Calculated properties

monoclinic Sc3In2Al3N8 (Cm, no. 8); B3LYP; theoretical band gap: 3.5 eV
trigonal In5AlP5As (P3m1, no. 156), +1.6% uniaxial strain along [1-100]; PBEsol; volume: 25 Å³/atom
perovskite-type RbNbO3 (Amm2); rev-vdW-DF2; volume: 14 Å³/atom [experimental value: volume 13.63 Å³/atom (300 K, diffraction)]
orthorhombic Sn2GeSiN4 (Pmc21, no. 26); PBE (remark: doubtful); hole mass (harmonic mean over directions): 0.447 m_e
tetragonal SnGeO4 (P-421m, no. 113); GW (G0W0 from PBE); theoretical band gap: 2.0 eV
trigonal CaZn3O4 (P3m1, no. 156); SevenNet-l3i5 (machine-learned potential); elastic constant C44: 12.28 GPa; Poisson's ratio (Hill average): 0.399; longitudinal speed of sound in a polycrystal: 5.535 km/s; transverse speed of sound in a polycrystal: 2.266 km/s; elastic Debye temperature: 319.4 K
trigonal Cd3Se2Te (P-3m1, no. 164); PBEsol; formation energy: -0.4 eV/atom
WMoS4, nanosheet, +0.75% biaxial strain in its plane; PBE; electron effective mass: 0.39 m_e
LiNbO3-type ZnGeO3 (R3c), +2% biaxial strain in the (10-10) plane, other dimensions held; HSE06@PBE; theoretical smallest direct gap: 2.569 eV
SnSSe, nanosheet; MACE-MPA-0 (machine-learned potential) (remark: without LO-TO splitting); highest zone-center phonon: 329 cm-1
PbGe9 (Imm2), -1.5% uniaxial strain along [100]; PBEsol+SOC; density of states within about 0.2 eV of the Fermi level: 0.085 states/eV per atom
monoclinic PtNi3SiGe3 (Pm, no. 6), +1.6% biaxial strain in the (001) plane; PBEsol; theoretical band gap: 0.0 eV
orthorhombic MoNi3 (Pmmn, no. 59); revTPSS (remark: doubtful: it includes the strain energy of another functional's geometry); formation energy: -0.1 eV/atom
orthorhombic Cd5S3SeTe (Imm2, no. 44); PBEsol (remark: doubtful); hole mass (harmonic mean over directions): 0.193 m_e
Ni3In2Bi2 (C2/m), +4.5% biaxial strain in the (100) plane, other dimensions held; r²SCAN; mean distance to the nearest neighbour: 2.676 Å; shortest distance from Bi to its first shell of neighbours: 2.665 Å; longest distance from Bi to its first shell of neighbours: 3.118 Å
rhombohedral AgAsBr4 (R-3m, no. 166); PET-MAD-S 1.6 (machine-learned potential) (remark: doubtful: it includes the strain energy of another functional's geometry); formation energy: -0.3 eV/atom
trigonal ZrS2 (zirconium disulphide) (P-3m1, no. 164), on the lattice of TiS2; PBE+D3(BJ) (remark: without LO-TO splitting); highest zone-center phonon: 383 cm-1 [experimental value: unstrained ZrS2 (1T trigonal, P-3m1): highest zone-centre phonon 334 cm⁻¹ (300 K, micro-Raman spectroscopy)]
trigonal HfTaNb4N6 (P3m1, no. 156); PET-OMat-S (machine-learned potential); bulk modulus: 264 GPa
orthorhombic Au2CuIn (Pmmm, no. 47); PBEsol; volume: 17 Å³/atom
rhombohedral PtNi3Al4 (R3, no. 146); PBEsol; formation energy: -0.8 eV/atom
CsCl-type IrAl; revTPSS; volume: 13 Å³/atom
cubic Cs3YBr6 (Fm-3m, no. 225); WC; theoretical smallest direct gap: 4.147 eV
tetragonal Li2NaGa2 (I4/mmm, no. 139); PET-OMAD-S (machine-learned potential); bulk modulus: 24 GPa
triclinic Bi3AsO7 (P-1, no. 2), +1% biaxial strain in the (001) plane; LDA; theoretical smallest direct gap: 2.065 eV
PbCaZrRuO6 (F-43m); r²SCAN (remark: doubtful: it includes the strain energy of another functional's geometry); formation energy: -2.3 eV/atom
tetragonal In2PAs (P-4m2, no. 115), +3% uniaxial strain along [100]; PBE; lattice constant c: 5.960 Å; density: 4.943 g/cm³; mean distance to the nearest neighbour: 2.617 Å; shortest distance from P to its first shell of neighbours: 2.596 Å; longest distance from P to its first shell of neighbours: 2.620 Å; mean transverse strain: -0.821 %
monoclinic TiWIn6 (C2/m, no. 12); PET-OMat-S (machine-learned potential); shear modulus (Hill average): 32.26 GPa; Young's modulus (Hill average): 84.81 GPa; Poisson's ratio (Hill average): 0.315; longitudinal speed of sound in a polycrystal: 3.629 km/s; transverse speed of sound in a polycrystal: 1.887 km/s; elastic Debye temperature: 227.6 K
4H-barium manganese trioxide; PBE+U (remark: not the ground state); largest spin moment on one atom: 3.012 μB [experimental value: BaMnO3 (P63cm): ordered moment 1.31 μB (for Mn, at 1.7 K, by neutron diffraction, on a powder)]
monoclinic Li4NbCu3O8 (C2/m, no. 12); PBEsol; density of states within about 0.4 eV of the Fermi level: 0.300 states/eV per atom; spin polarisation near the Fermi level: -0.01 %; largest spin moment on one atom: 0.740 μB
Re4S2Se3Te3 (P3m1); PET-OMat-S (machine-learned potential) (remark: doubtful: it includes the strain energy of another functional's geometry); formation energy: 0.0 eV/atom
Hf2TiSiO8 (I-4m2), -1% biaxial strain in the (001) plane; LDA; energy relative to the unstrained cell: 3.154 meV/atom; mean in-plane stress, positive in tension: -4.309 GPa
tetragonal W2Al (P42/mnm, no. 136); MACE-MPA-0 (machine-learned potential); volume: 15 Å³/atom